Simulation summary

## K1 La1 O2 (space group R-3m)
AM05 results
volume: 18.4 Å³/atom
experiment: volume = 18.49 Å³/atom (diffraction)

## CdGaSbTe (space group R3m)
PET-MAD-S 1.6 (machine-learned potential) results
lowest optical phonon at the zone centre (negative if imaginary): 38.18 cm⁻¹
mean lattice thermal conductivity at 300 K: 7.760 W/(m K)
lattice thermal conductivity across the c axis at 300 K: 8.103 W/(m K)
lattice thermal conductivity along the c axis at 300 K: 7.075 W/(m K)
mean lattice thermal conductivity at 300 K with a single isotope of each element: 7.931 W/(m K)

## BaPbC4N4S4 (space group C2)
SevenNet-l3i5 (machine-learned potential) results
volume: 21.7 Å³/atom

## Ca1 I1 O6 Rb1 Sr1 (space group R3), at a pressure of 5 GPa
HSE06 results
calculated band gap: 5.03 eV